DFT results

In the lab, Ag (Fm-3m) shows a longitudinal speed of sound of 3.6 km/s (isotropic), a transverse speed of sound of 1590 m/s (from measured elastic properties), a mean speed of sound of 1.817 km/s (Debye average of CRC Handbook measured speeds) and a Debye temperature of 225 K (compiled low-temperature limit). DFT (r2SCAN) predicts that Ag (remark: metallic, and in good metals electrons carry most of the heat) has an electron thermal conductivity k_e at room temperature (WF law) of 410 W/(m·K), a bulk modulus divided by modulus of rigidity of 3.49, a longitudinal sound velocity v_L of 3.72 km s⁻¹, a sound velocity v_T (shear mode) of 1.69 km s⁻¹, a mean acoustic wave velocity of 1.91 km s⁻¹, a Debye characteristic temperature of 220 K and a κ_ph,min of 0.59 W/(m·K). DFT (r2SCAN) gives AmC2FO6Ra [R-3m, rhombohedral] a net spin moment of 0.55 μB/atom. DFT (r2SCAN) gives AlC2Hf3 MAX phase [P6_3/mmc, hexagonal] (remark: metallic, and in good metals electrons carry most of the heat) an electron thermal conductivity k_e at room temperature (WF law) of 36 W/(m·K), a bulk modulus divided by modulus of rigidity of 1.26, a longitudinal sound velocity v_L of 5.64 km s⁻¹, a sound velocity v_T (shear mode) of 3.51 km s⁻¹, a mean acoustic wave velocity of 3.87 km s⁻¹, a Debye characteristic temperature of 464 K and a κ_ph,min of 1.1 W/(m·K). r²SCAN+rVV10 gives AgCl6LiPb [P-31c, trigonal] a mean Bader charge on lithium atoms of 0.91 e, a mean Bader charge on silver atoms of 0.72 e, a mean Bader charge on lead atoms of 1.71 e and a mean Bader charge on chlorine atoms of -0.56 e.